Simulation summary

SOGGA predicts that Hf3Ta2CrN6 (P3m1, no. 156) has a net moment of 0.18 μB per atom.

HSEsol predicts that Pt4Fe4Ga (I4/mmm, no. 139) has a net moment of 1.53 μB per atom.

HISS predicts that MnCoB2 (Pmc21) (at 6 GPa) has a net moment of 1.08 μB per atom. As measured, Co0.5Mn0.5B (alloy, Pnma) at ambient pressure has a saturation moment per atom of 0.4245 μB (VSM).

rev-vdW-DF2 gives V2Sn3S2Se8 (P3m1, no. 156) (on the lattice of Ta2Sn3S2Se8) a net moment of 0.15 μB per atom.

PBEsol predicts that Ba2FePtO6 (Fm-3m, no. 225) has a net moment of 0.53 μB per atom.

optPBE-vdW gives Ca2RuCu3O6 (C2/m) a net moment of 0.23 μB per atom.

rev-vdW-DF2 gives HfTiVSe6 (Cm) (-3% uniaxial strain along [010]) a net moment of 0.11 μB per atom.

PBEsol gives RuCo3Ag (R3m) a net moment of 0.90 μB per atom.